- HfGe (Cmcm): r2SCAN meta-GGA calculated energy band gap 0.0 eV [measured: HfGe (Pnma): band gap 0 eV (metallic, no gap)]
- Fm-3m MgO(100) on R-3m KErS2(10-14): r2SCAN+rVV10 work of separation W_sep 0.360 J/m^2, minimum interfacial distance 2.85 Å, interface dipole 0.344 eV
- AgGaTe2(110) (I-42d)/AgAlTe2(110) (I-42d): r2SCAN+rVV10 work of separation W_sep 0.842 J/m^2, minimum interfacial distance 2.62 Å, interface dipole -0.0310 eV
- Ba2Nb5O9(001) (P4/mmm)/ThIr5(10-10) (P6/mmm): r2SCAN+rVV10 work of separation W_sep 2.35 J/m^2, minimum interfacial distance 2.09 Å, V_CPD -0.561 eV
- P2/c InTaO4(010) on Fd-3m C(100): r2SCAN+rVV10 with HSE06 band edges band offset VBM(InTaO4) − VBM(C) -2.94 eV, band offset CBM(InTaO4) − CBM(C) -2.88 eV
- F-43m GaAs(110) on Pnnm OsAs2(010): r2SCAN+rVV10 with HSE06 band edges band offset VBM(GaAs) − VBM(OsAs2) 0.641 eV, band offset CBM(GaAs) − CBM(OsAs2) 0.693 eV
- SrZrO3(001) (Pnma) on BaTiO3(010) (Amm2), lattice match 3: r2SCAN+rVV10 with HSE06 band edges band offset VBM(SrZrO3) − VBM(BaTiO3) -0.238 eV, band offset CBM(SrZrO3) − CBM(BaTiO3) 1.55 eV
- LiCl(100) (Fm-3m)/Cs2PtCl6(100) (Fm-3m): r2SCAN+rVV10 work of separation W_sep 0.153 J/m^2, minimum interfacial distance 2.61 Å, interface dipole 0.542 eV